Task: estimate the r2SCAN meta-GGA result for Hf2BiKO6 (Amm2, No. 38).
Answer: crystal density 8.306 g/cm^3, average nearest-neighbor distance 2.129 angstrom, a-axis length 8.236 angstrom, length of lattice vector b 5.764 angstrom, unit cell dimension c 5.904 angstrom and mean distance between the bismuth site and the 11 closest atoms 2.799 angstrom

Q: What does GGA-PBEsol give for cubic SrF2 (Fm-3m) (-0.5% biaxial strain in the (110) plane)?
A: The computed band gap is 6.9 eV.

Task: estimate the GGA-PBE result for Ta2NbVO10 (Pm) (+1% biaxial strain in the (100) plane).
Answer: m_h* (harmonic average over directions) 2.892 m₀, E(ε) − E(0) 3.172 meV per atom and mean in-plane stress σ_∥ (positive = tensile) 3.922 GPa

Task: estimate the GGA-PBEsol result for BiIn (Pm-3m, No. 221).
Answer: average volume per atom 28 A^3/atom
Experimentally, BiIn (P4/nmm) has a volume of 29.88 Å³/atom (diffraction).

Task: estimate the r2SCAN meta-GGA result for tetragonal ZrOS (P4/nmm) (+2% biaxial strain in the (001) plane).
Answer: min. optical phonon freq. at Γ (imag. as negative) 159.3 cm-1, average ε_∞ 9.277 and directionally averaged long-wavelength refractive index 3.046

Task: estimate the GGA-PBE result for AsBiO4 (Cmcm).
Answer: crystal density 5.913 g/cm^3, average nearest-neighbor distance 1.823 angstrom, a-axis length 5.813 angstrom, length of lattice vector b 8.649 angstrom, unit cell dimension c 7.773 angstrom and mean distance between the bismuth site and the 6 closest atoms 2.404 angstrom
Measurements on AsBiO4 (rooseveltite, monazite type, P21/c) find a density of 6.86 g/cm³.

Q: What does GGA-PBEsol give for TaNb2VO8 (Cmm2, No. 35) (ε_biax = -1% in the (001) plane)?
A: The average volume per atom is 11 A^3/atom.

Q: What does DFT-LDA give for a two-dimensional structure of GeSe (biaxially strained in plane by +2%)?
A: The electron affinity (EA) is 3.7 eV.